{"formula": "orthorhombic AlAgO2", "case": "shear strain of +2.4% between the [001] and [010] directions", "xc": "GGA-PBEsol", "remark": "doubtful", "mean electronic dielectric constant ε∞": 4.510, "polarization-averaged long-wavelength refractive index": 2.124}
{"formula": "trigonal Sn2PdCo", "sg": "P-3m1", "xc": "HSE", "calculated band gap [eV]": 0.00}
{"formula": "rhombohedral Al2In2P3As", "sg": "R3m", "xc": "r²SCAN", "volume per atom [Å3/atom]": 23.6}
{"formula": "orthorhombic GaCuRhCa2", "sg": "Imm2", "xc": "r²SCAN", "remark": "without LO-TO splitting", "ω_max(Γ) [cm^-1]": 231}
{"formula": "PbCdSn2Se4", "sg": "P2/m", "xc": "PET-OMAD-S (machine-learned potential)", "volume per atom [Å3/atom]": 25.9}
{"formula": "orthorhombic CGe2Si5", "sg": "Pmm2", "xc": "HSE", "volume per atom [Å3/atom]": 17.8}
{"formula": "trigonal Mg2Ag2Sr3P4", "sg": "P-3m1", "xc": "HSE", "calculated minimum direct band gap [eV]": 1.286, "modulus of rigidity (Hill average) [GPa]": 40.80, "aggregate Young's modulus Y (VRH) [GPa]": 99.48, "elastic constant C11 [GPa]": 129.2, "elastic constant C12 [GPa]": 41.53, "elastic constant C13 [GPa]": 27.59}
{"formula": "SrMn2Sb2", "sg": "P-3m1", "xc": "GGA-PBEsol", "remark": "not the ground state", "wavenumber of the lowest-lying optical phonon at the Brillouin zone centre (negative if imaginary) [cm^-1]": 30.60}
{"formula": "monoclinic Y4AsP2Se", "sg": "P2/m", "case": "(001)-plane biaxial strain: +1.5%", "xc": "r²SCAN", "wavenumber of the lowest-lying optical phonon at the Brillouin zone centre (negative if imaginary) [cm^-1]": 102.6}
{"formula": "orthorhombic GeTiO4", "sg": "Cmmm", "xc": "CAM-B3LYP", "calculated minimum direct band gap [eV]": 6.046}
{"formula": "orthorhombic ZnCaBaSe3", "sg": "Cmcm", "xc": "r²SCAN", "total (electronic + ionic) dielectric constant": 12.5}
{"formula": "Co2FeGa", "sg": "P4/mmm", "xc": "PET-OMat-S (machine-learned potential)", "volume per atom [Å3/atom]": 11.8, "expt.": "Co2FeGa (Fm-3m): volume = 11.80 Å³/atom (diffraction)"}